DFT results

crystal & symmetry & measured & functional & remark & result \\
\hline
AgIO3 & Pca21, #29 & a = 15.17, b = 7.265, c = 5.786 Å (diffraction, on the paper's own axes) & SCAN & - & lattice parameter a 15.088 angstrom; b lattice parameter 7.479 angstrom; unit-cell edge length c 5.466 angstrom \\
ilmenite NaBiO3 & R-3, #148 & a = 5.567, c = 15.989 Å (ilmenite, powder neutron diffraction) & PBE+D3 & - & lattice parameter a 5.627 angstrom; unit-cell edge length c 15.865 angstrom \\
FeAl & Pm-3m & a = 2.913 Å (body-centred cubic) & optB86b-vdW & - & lattice parameter a 2.858 angstrom \\
CeCo3B2 & P6/mmm, #191 & a = 5.057 Å (298 K) & RPBE & - & lattice parameter a 5.070 angstrom; unit-cell edge length c 3.041 angstrom \\
LaAgSb2 & P4/nmm, #129 & a = 4.39, c = 10.84 Å (tetragonal high-temperature phase) & r²SCAN0 & - & lattice parameter a 4.377 angstrom; unit-cell edge length c 11.125 angstrom \\
CsNbB2O6 & Pmn21 & a = 7.527, b = 3.988, c = 9.717 Å (diffraction, on the paper's own axes) & vdW-DF-cx & - & lattice parameter a 7.591 angstrom; b lattice parameter 3.972 angstrom; unit-cell edge length c 9.728 angstrom \\
Cs2TeI6 & Fm-3m, #225 & a = 11.589 Å (10 K, time-of-flight neutron powder diffraction) & revTPSS & - & lattice parameter a 11.904 angstrom \\
α-AgGaO2 & R-3m, #166 & a = 2.991, c = 18.555 Å (3-layer polytype, powder XRD) & rev-vdW-DF2 & - & lattice parameter a 3.012 angstrom; unit-cell edge length c 18.690 angstrom \\
AgTe & Pnma & a = 20.1, b = 8.882, c = 4.614 Å (diffraction, on the paper's own axes) & r²SCANh & - & lattice parameter a 20.161 angstrom; b lattice parameter 8.958 angstrom; unit-cell edge length c 4.749 angstrom \\
CsSnI3 & Pnma, #62 & a = 10.35, b = 4.763, c = 17.684 Å (300 K, X-ray diffraction, on the paper's own axes) & r²SCAN+D3 & it relaxed far from the starting structure & lattice parameter a 8.826 angstrom; b lattice parameter 12.352 angstrom; unit-cell edge length c 8.452 angstrom \\
hexagonal CuS & - & a = 3.792, c = 16.34 Å (covellite) & r²SCAN+D4 & - & lattice parameter a 3.755 angstrom; unit-cell edge length c 16.252 angstrom \\
Bi2ZnB2O7 & Pba2, #32 & a = 10.823, b = 11.016, c = 4.884 Å (293 K, diffraction, on the paper's own axes) & HSE & - & lattice parameter a 10.851 angstrom; b lattice parameter 11.055 angstrom \\